{"formula": "InAlTe2", "sg": "R-3m", "case": "+2.4% uniaxial strain along [11-20]", "xc": "PBE", "lattice constant a [angstrom]": 4.161, "lattice parameter c [angstrom]": 23.18, "ρ [g cm⁻³]": 5.603, "average nearest-neighbour interatomic distance [angstrom]": 2.969, "minimum first-shell distance around Al [angstrom]": 2.840, "distance from Al to its farthest first-shell neighbor [angstrom]": 2.885}
{"formula": "Ga2AlPAs2", "sg": "P3m1, no. 156", "xc": "PBE", "lattice constant a [angstrom]": 4.005, "lattice parameter c [angstrom]": 9.800, "ρ [g cm⁻³]": 4.237, "average nearest-neighbour interatomic distance [angstrom]": 2.432, "minimum first-shell distance around As [angstrom]": 2.460, "distance from As to its farthest first-shell neighbor [angstrom]": 2.484}
{"formula": "CoNiSi4", "sg": "R-3m", "xc": "PBEsol", "lattice constant a [angstrom]": 3.768, "lattice parameter c [angstrom]": 37.07, "ρ [g cm⁻³]": 5.026, "average nearest-neighbour interatomic distance [angstrom]": 2.281, "minimum first-shell distance around Si [angstrom]": 2.247, "distance from Si to its farthest first-shell neighbor [angstrom]": 2.671}
{"formula": "Ta5Nb", "sg": "P2/m, no. 10", "case": "uniaxial strain ε = +1.2% along [001]", "xc": "PBEsol", "lattice constant a [angstrom]": 2.827, "b [angstrom]": 4.617, "lattice parameter c [angstrom]": 8.143, "ρ [g cm⁻³]": 15.59, "average nearest-neighbour interatomic distance [angstrom]": 2.826, "minimum first-shell distance around Ta [angstrom]": 2.825}
{"formula": "Cu2CdSiSe4", "sg": "I-4, no. 82", "case": "uniaxial strain ε = +1% along [001]", "xc": "PBEsol", "lattice constant a [angstrom]": 5.585, "lattice parameter c [angstrom]": 11.35, "ρ [g cm⁻³]": 5.471, "average nearest-neighbour interatomic distance [angstrom]": 2.380, "minimum first-shell distance around Cu [angstrom]": 2.386, "distance from Cu to its farthest first-shell neighbor [angstrom]": 2.421}
{"formula": "ZrTi3MoN5", "sg": "R3m, no. 160", "xc": "PBEsol", "lattice constant a [angstrom]": 3.022, "lattice parameter c [angstrom]": 37.52, "ρ [g cm⁻³]": 6.727, "average nearest-neighbour interatomic distance [angstrom]": 2.129, "minimum first-shell distance around Zr [angstrom]": 2.222, "distance from Zr to its farthest first-shell neighbor [angstrom]": 2.240}
{"formula": "CdZn2Te3", "sg": "C2221, no. 20", "xc": "r2SCAN", "lattice constant a [angstrom]": 6.280, "b [angstrom]": 18.72, "lattice parameter c [angstrom]": 6.254, "ρ [g cm⁻³]": 5.655, "average nearest-neighbour interatomic distance [angstrom]": 2.681, "minimum first-shell distance around Zn [angstrom]": 2.648}
{"formula": "TiNbO4", "sg": "I-4m2, no. 119", "xc": "PBE", "lattice constant a [angstrom]": 3.924, "lattice parameter c [angstrom]": 9.799, "ρ [g cm⁻³]": 4.507, "average nearest-neighbour interatomic distance [angstrom]": 2.006, "minimum first-shell distance around Nb [angstrom]": 2.004, "distance from Nb to its farthest first-shell neighbor [angstrom]": 2.026}
{"formula": "Pb2Ti2P3Cl3", "sg": "P-6m2, no. 187", "xc": "PBE", "lattice constant a [angstrom]": 6.363, "lattice parameter c [angstrom]": 6.075, "ρ [g cm⁻³]": 5.530, "average nearest-neighbour interatomic distance [angstrom]": 2.642, "minimum first-shell distance around Pb [angstrom]": 3.182, "distance from Pb to its farthest first-shell neighbor [angstrom]": 3.900}
{"formula": "Bi5SbSe4Te5", "sg": "Cm, no. 8", "xc": "LDA", "lattice constant a [angstrom]": 21.97, "b [angstrom]": 4.233, "lattice parameter c [angstrom]": 10.84, "ρ [g cm⁻³]": 7.799, "average nearest-neighbour interatomic distance [angstrom]": 2.938, "interaxial angle β in the conventional cell [°]": 116.4}
{"formula": "LaYAl2O6", "sg": "I-42m, no. 121", "case": "uniaxial strain ε = -0.5% along [001]", "xc": "PBEsol", "lattice constant a [angstrom]": 5.266, "lattice parameter c [angstrom]": 7.500, "ρ [g cm⁻³]": 6.033, "average nearest-neighbour interatomic distance [angstrom]": 1.989, "minimum first-shell distance around O [angstrom]": 1.875, "distance from O to its farthest first-shell neighbor [angstrom]": 1.901}
{"formula": "rutile VO2", "sg": "P42/mnm, no. 136", "case": "uniaxial strain ε = -3.6% along [001]", "expt.": "unstrained VO2 (C4 (rutile type), P42/mnm): density = 4.65 g/cm³; unstrained VO2 (rutile, P42/mnm): a = 4.54 Å (X-ray diffraction)", "xc": "PBE", "lattice constant a [angstrom]": 4.635, "lattice parameter c [angstrom]": 2.740, "ρ [g cm⁻³]": 4.679, "average nearest-neighbour interatomic distance [angstrom]": 1.907, "minimum first-shell distance around O [angstrom]": 1.907, "distance from O to its farthest first-shell neighbor [angstrom]": 1.952}
{"formula": "ZrTiO4", "sg": "Cmmm, no. 65", "case": "(001) in-plane biaxial strain of +1.2%", "expt.": "unstrained ZrTiO4 (orthorhombic, Pbcn): density = 5.15 g/cm³ (theoretical density from unit cell)", "xc": "LDA", "lattice constant a [angstrom]": 6.672, "b [angstrom]": 6.734, "lattice parameter c [angstrom]": 3.065, "ρ [g cm⁻³]": 4.899, "average nearest-neighbour interatomic distance [angstrom]": 1.982, "minimum first-shell distance around Ti [angstrom]": 1.958}
{"formula": "SnGe10Si", "sg": "Pm, no. 6", "xc": "r2SCAN", "lattice constant a [angstrom]": 7.019, "b [angstrom]": 4.049, "lattice parameter c [angstrom]": 9.924, "ρ [g cm⁻³]": 5.140, "average nearest-neighbour interatomic distance [angstrom]": 2.450, "interaxial angle β in the conventional cell [°]": 90.02}
{"formula": "Re2Fe3C", "sg": "P41212, no. 92", "xc": "PBE", "lattice constant a [angstrom]": 6.510, "lattice parameter c [angstrom]": 6.510}
{"formula": "AgCuAl", "sg": "Imm2, no. 44", "case": "at p = 3 GPa", "xc": "PBEsol", "lattice constant a [angstrom]": 3.002, "b [angstrom]": 3.222, "lattice parameter c [angstrom]": 8.598, "ρ [g cm⁻³]": 7.923, "average nearest-neighbour interatomic distance [angstrom]": 2.578}
{"formula": "alpha-Si3N4", "sg": "P31c, no. 159", "case": "(11-20) in-plane biaxial strain of +1.6%", "expt.": "unstrained Si3N4 (α, P31c): a = 7.75, c = 5.618 Å, density = 3.196 g/cm³", "xc": "PBE", "lattice constant a [angstrom]": 7.884, "lattice parameter c [angstrom]": 5.751, "ρ [g cm⁻³]": 3.050, "average nearest-neighbour interatomic distance [angstrom]": 1.750, "minimum first-shell distance around Si [angstrom]": 1.744, "distance from Si to its farthest first-shell neighbor [angstrom]": 1.778}
{"formula": "beta-AgBiSe2", "case": "(10-10) in-plane biaxial strain of +0.8%", "expt.": "unstrained AgBiSe2 (P-3m1): density = 7.95 g/cm³ (300 K, X-ray density); unstrained AgBiSe2 (R-3m): a = 4.165, c = 19.793 Å (diffraction)", "xc": "PBE", "lattice constant a [angstrom]": 4.180, "lattice parameter c [angstrom]": 20.00, "ρ [g cm⁻³]": 7.756, "average nearest-neighbour interatomic distance [angstrom]": 2.901, "minimum first-shell distance around Se [angstrom]": 2.873, "distance from Se to its farthest first-shell neighbor [angstrom]": 2.990}
{"formula": "Ni2AuSn", "sg": "Cmcm, no. 63", "case": "(001) in-plane biaxial strain of -1.2%", "xc": "PBEsol", "lattice constant a [angstrom]": 5.993, "b [angstrom]": 8.675, "lattice parameter c [angstrom]": 4.333, "ρ [g cm⁻³]": 12.77, "average nearest-neighbour interatomic distance [angstrom]": 2.588, "minimum first-shell distance around Ni [angstrom]": 2.587}
{"formula": "epsilon-InSe", "sg": "P-6m2", "case": "+1% biaxial strain in the (0001) plane", "expt.": "unstrained InSe (P-6m2): a = 4.005, c = 16.64 Å (X-ray diffraction); unstrained InSe (phase not stated): density = 5.55 g/cm³", "xc": "PBE+D3(BJ)", "lattice constant a [angstrom]": 4.065, "lattice parameter c [angstrom]": 16.43, "ρ [g cm⁻³]": 5.476, "average nearest-neighbour interatomic distance [angstrom]": 2.665, "minimum first-shell distance around Se [angstrom]": 2.664, "distance from Se to its farthest first-shell neighbor [angstrom]": 2.665}
{"formula": "CoB", "sg": "Pnma, no. 62", "case": "(001) in-plane biaxial strain of -1.5%", "expt.": "CoB (Pnma): a = 5.243, b = 3.037, c = 3.948 Å (diffraction, on the paper's own axes); unstrained CoB (Pnma): density = 7.25 g/cm³ (single crystal, 291 K, specific gravity)", "xc": "PBEsol", "lattice constant a [angstrom]": 5.002, "b [angstrom]": 3.004, "lattice parameter c [angstrom]": 3.935, "ρ [g cm⁻³]": 7.836, "average nearest-neighbour interatomic distance [angstrom]": 1.943, "minimum first-shell distance around Co [angstrom]": 2.054}
{"formula": "wurtzite ZnSe", "sg": "P63mc, no. 186", "expt.": "a = 3.996, c = 6.53 Å (hexagonal), density = 5.26 g/cm³ (wurtzite, 300 K)", "xc": "PBE", "lattice constant a [angstrom]": 4.050, "lattice parameter c [angstrom]": 6.652, "ρ [g cm⁻³]": 5.073, "average nearest-neighbour interatomic distance [angstrom]": 2.483, "minimum first-shell distance around Se [angstrom]": 2.483, "distance from Se to its farthest first-shell neighbor [angstrom]": 2.489}
{"formula": "HfNF", "sg": "F-43m", "xc": "PBEsol", "lattice constant a [angstrom]": 5.121, "ρ [g cm⁻³]": 10.46, "average nearest-neighbour interatomic distance [angstrom]": 2.217}
{"formula": "Ta2Nb4O15", "sg": "Cm, no. 8", "xc": "r2SCAN", "lattice constant a [angstrom]": 12.65, "b [angstrom]": 7.037, "lattice parameter c [angstrom]": 7.157, "ρ [g cm⁻³]": 5.979, "average nearest-neighbour interatomic distance [angstrom]": 1.922, "interaxial angle β in the conventional cell [°]": 121.9}
{"formula": "TiNiGeSi", "sg": "Pmn21, no. 31", "xc": "PBE", "lattice constant a [angstrom]": 3.873, "b [angstrom]": 5.661, "lattice parameter c [angstrom]": 5.097, "ρ [g cm⁻³]": 6.161, "average nearest-neighbour interatomic distance [angstrom]": 2.434, "minimum first-shell distance around Si [angstrom]": 2.347}
{"formula": "Nb2AlC MAX phase", "sg": "P63/mmc, no. 194", "case": "(11-20) in-plane biaxial strain of +1%", "expt.": "unstrained Nb2AlC (MAX phase, P63/mmc): a = 3.1, c = 13.8 Å; unstrained Nb2AlC (P63/mmc): density = 6.44 g/cm³ (ceramic)", "xc": "PBEsol", "lattice constant a [angstrom]": 3.108, "lattice parameter c [angstrom]": 13.98, "ρ [g cm⁻³]": 6.435, "average nearest-neighbour interatomic distance [angstrom]": 2.347, "minimum first-shell distance around Nb [angstrom]": 2.169, "distance from Nb to its farthest first-shell neighbor [angstrom]": 2.181}
{"formula": "Pt4GeSi3", "sg": "Pm, no. 6", "xc": "PBE", "lattice constant a [angstrom]": 5.710, "b [angstrom]": 3.660, "lattice parameter c [angstrom]": 6.035, "ρ [g cm⁻³]": 12.34, "average nearest-neighbour interatomic distance [angstrom]": 2.445, "interaxial angle β in the conventional cell [°]": 90.20}
{"formula": "Hf2Ta3WC6", "sg": "C2, no. 5", "case": "uniaxial strain ε = -2% along [100]", "xc": "PBE", "lattice constant a [angstrom]": 5.414, "b [angstrom]": 9.618, "lattice parameter c [angstrom]": 5.546, "ρ [g cm⁻³]": 14.09, "average nearest-neighbour interatomic distance [angstrom]": 2.228, "minimum first-shell distance around C [angstrom]": 2.220}
{"formula": "Hf2ZrO6", "sg": "P-3m1, no. 164", "case": "at p = 2.5 GPa", "xc": "PBEsol", "lattice constant a [angstrom]": 3.560, "lattice parameter c [angstrom]": 8.721, "ρ [g cm⁻³]": 9.441, "average nearest-neighbour interatomic distance [angstrom]": 2.176, "minimum first-shell distance around Zr [angstrom]": 2.183, "distance from Zr to its farthest first-shell neighbor [angstrom]": 2.191}
{"formula": "EuGaO3", "sg": "C2/m, no. 12", "case": "uniaxial strain ε = +0.8% along [100]", "xc": "PBEsol", "lattice constant a [angstrom]": 13.01, "b [angstrom]": 3.652, "lattice parameter c [angstrom]": 5.806, "ρ [g cm⁻³]": 6.505, "average nearest-neighbour interatomic distance [angstrom]": 1.976, "minimum first-shell distance around Eu [angstrom]": 2.313}
{"formula": "Mg2LaNi9", "sg": "R-3m, no. 166", "expt.": "a = 4.924 Å (LaMg2Ni9 type), density = 7.11 g/cm³", "xc": "PBEsol", "lattice constant a [angstrom]": 4.835, "lattice parameter c [angstrom]": 23.44, "ρ [g cm⁻³]": 7.514, "average nearest-neighbour interatomic distance [angstrom]": 2.484, "minimum first-shell distance around Ni [angstrom]": 2.367, "distance from Ni to its farthest first-shell neighbor [angstrom]": 2.444}
{"formula": "Ga3AlIn2N6", "sg": "P31m, no. 157", "case": "uniaxial strain ε = -1.5% along [1-100]", "xc": "r2SCAN", "lattice constant a [angstrom]": 5.643, "lattice parameter c [angstrom]": 5.345, "ρ [g cm⁻³]": 6.134, "average nearest-neighbour interatomic distance [angstrom]": 1.944, "minimum first-shell distance around Ga [angstrom]": 1.937, "distance from Ga to its farthest first-shell neighbor [angstrom]": 2.005}